DFT results

r2SCAN run on NiPdPt2Co2 (space group P4mm, tetragonal), ruthenium substituting for cobalt (next to 4 Co and 8 Pt), 25% Ru finished: density of states N(E) averaged over approximately E_F ± 0.4 eV = 0.967 states/eV per atom, electron spin polarization in an energy window around E_F = -46.17 %, M_tot per cell = 11.41 Bohr magnetons, maximum local spin moment = 2.230 Bohr magnetons
rev-vdW-DF2 run on Hf2Zr2S6TeSe (space group Cm, monoclinic) finished: density of states N(E) averaged over approximately E_F ± 0.4 eV = 0.176 states/eV per atom, mixing energy relative to ZrHfS3Se and ZrHfS3Te in the Cm structure = -0.891 meV/atom
r2SCAN run on Cu4Pt3 (space group R3m, rhombohedral) finished: computed bandgap energy = 0.00 eV
G0W0+BSE run on ordered Rb0.5K0.5N3 (space group I422, tetragonal) finished: electron–hole binding energy of the lowest direct excitonic state = 3.111 eV, lowest dipole-allowed exciton energy = 6.529 eV, 589 nm refractive index with excitonic contributions included = 1.605
sX-LDA run on TiSiC2(11-20) surface (space group R3m, rhombohedral), 6.3 Å film (remark: doubtful: the cells may differ in a second way, such as a distortion that only some of them made, so their differences needn't come from the stated change) finished: computed min. direct gap = 0.865 eV
MACE-MPA-0 (machine-learned potential) run on AlGeO3 (space group P-31m, trigonal) finished: second-order elastic constant C44 = 47.47 GPa, Poisson's ratio (Hill) = 0.289, polycrystalline longitudinal sound velocity = 7.637 km/s, shear sound speed (polycrystalline) = 4.162 km/s, Debye temperature from elastic constants = 600.8 K
PBEsol run on hexagonal InGdO3, zirconium substituting for indium, 1 in 6 finished: computed widest gap in the density of states around E_F = 1.814 eV, computed gap between the highest occupied and lowest unoccupied levels = 0.000 eV
BEEF-vdW run on In2IrBa(001) surface (space group Cmcm, orthorhombic), 8.1 Å film finished: density of states N(E) averaged over approximately E_F ± 0.2 eV = 0.688 states/eV per atom
r2SCAN run on PbLaSbO6 (space group P312, trigonal), neutral copper interstitial, 27-atom cell finished: maximum displacement of a host atom from its unrelaxed position = 0.224 Å
PBEsol run on MoWTa2N4 (space group P3m1, trigonal), neutral tantalum antisite on the molybdenum site, 32-atom cell finished: density of states N(E) averaged over approximately E_F ± 0.4 eV = 0.279 states/eV per atom
PET-OMAD-S (machine-learned potential) run on Al3Rh2Ru (space group P4/mmm, tetragonal), neutral boron interstitial, 24-atom cell, from the pure elements finished: ΔE_f = 1.89 eV
PBEsol run on Ni2Sr2As2N(010) surface (space group C2/m, monoclinic), 7.9 Å film finished: specific surface energy = 1.06 J/m^2
HSE06 run on hexagonal Ga2S3, antimony substituting for sulfur (site 1 of 3), 1 in 18 finished: computed widest gap in the density of states around E_F = 0.877 eV, computed gap between the highest occupied and lowest unoccupied levels = 0.504 eV, M_tot per cell = 1 Bohr magnetons, maximum local spin moment = 0.295 Bohr magnetons; vs measured: undoped Ga2S3 (monoclinic, Cc): band gap = 3.05 eV (single crystal, 300 K, thermoreflectance)
HSE12s run on BaB6(311) surface (space group Pm-3m, cubic), 6.4 Å film finished: work function Φ = 3.40 eV; vs measured: BaB6 (Pm-3m): work function = 3.45 eV (Richardson constant 16 A/cm2K2)
PBEsol run on Au6Rb4Cs2Sb3As (space group Pm, monoclinic) finished: ρ = 7.190 g cm⁻³, mean nearest-neighbour distance = 3.006 Å, a = 8.086 Å, lattice constant b = 6.438 Å, lattice parameter c = 10.35 Å, lattice parameter β (conventional cell) = 107.1 degrees
MACE-MPA-0 (machine-learned potential) run on SnRuLi2O6(100) surface (space group Pnn2, orthorhombic), 7.4 Å film finished: specific surface energy = 0.59 J/m^2